DFT results

## PbO (Fm-3m)
DFT-LDA results
calculated electronic band gap: 0.00 eV
lab value: PbO (α, P4/nmm): band gap = 1.96 eV (direct)

## CoPtCu5 (R3m)
HSE results
calculated electronic band gap: 0.00 eV

## In2SnS (I-42d)
DFT-LDA results
calculated electronic band gap: 0.00 eV

## Cs2UO4 (Cmmm)
r2SCAN50 results
calculated electronic band gap: 7.32 eV

## Ba2LuWO6 (P4/mmm), +1% [100] uniaxial strain
MVS results
calculated electronic band gap: 0.00 eV

## SrO (Pm-3m), at 15 GPa
HSE results
calculated electronic band gap: 4.28 eV
lab value: SrO (Fm-3m) at ambient pressure: band gap = 5.7 eV

## TaNb2Se6H3 (Cm), Cm-type order, 33% pairs of dissimilar atoms
B1WC results
calculated electronic band gap: 2.28 eV

## B2AsBi (R3m), +2% [11-20] uniaxial strain
HSE results
calculated electronic band gap: 0.61 eV

## C6H4BBrO2 (C2/c), -0.75% isotropic strain within the (001) plane
DD-r2SCANH results
calculated electronic band gap: 6.44 eV

## Li2CaPbCl6 (R3)
DFT-LDA results
calculated electronic band gap: 3.97 eV

## ordered Sr0.5Ca0.5O (P-3m1), P-3m1-type order, 12% pairs of dissimilar atoms
M06-2X results
calculated electronic band gap: 7.14 eV

## K2MnI6 (Fm-3m)
HSE results
calculated electronic band gap: 0.00 eV

## C6H12Te2 (P-1)
RS-DDH+SOC results
calculated electronic band gap: 2.65 eV

## TiTaNiAl5 (P4/mmm)
HSE12 results
calculated electronic band gap: 0.00 eV

## VAu2 (Cmcm), -3% [100] uniaxial strain
BEEF-vdW results
calculated electronic band gap: 0.00 eV

## AuInS2 (P42/m), +1% isotropic strain within the (001) plane
HSE results
calculated electronic band gap: 3.73 eV

## ThCr2Si2-type NpCo2Si2
rMS-RPBEl results
remark: doubtful
calculated electronic band gap: 0.00 eV

## ZnGaAlS4 (I-4), 1 GPa
HSE06@PBE results
calculated electronic band gap: 4.09 eV

## AlMoCo10 (R-3)
GGA-PBEsol results
calculated electronic band gap: 0.00 eV

## C7H6FN3O4S2 (P1), +1.2% isotropic strain within the (001) plane
B1WC results
calculated electronic band gap: 4.68 eV

## Sc2HfO (P63/mmc)
HSE results
calculated electronic band gap: 0.00 eV

## Ni7Sn3 (C2/m)
GGA-PBEsol results
calculated electronic band gap: 0.00 eV

## Co2MgSi (Fm-3m)
BEEF-vdW results
calculated electronic band gap: 0.00 eV

## Ag3P11 (Cm), 1.5 GPa
revTPSS results
calculated electronic band gap: 0.70 eV